monticellite (calcium magnesium orthosilicate), ion: Mn2+, site: Ca by a hybrid's calculation of manganese's light (HSE06 ΔSCF on r2SCAN+U's structure, scaled to measurement) => Mn²⁺ emission energy 2.282 eV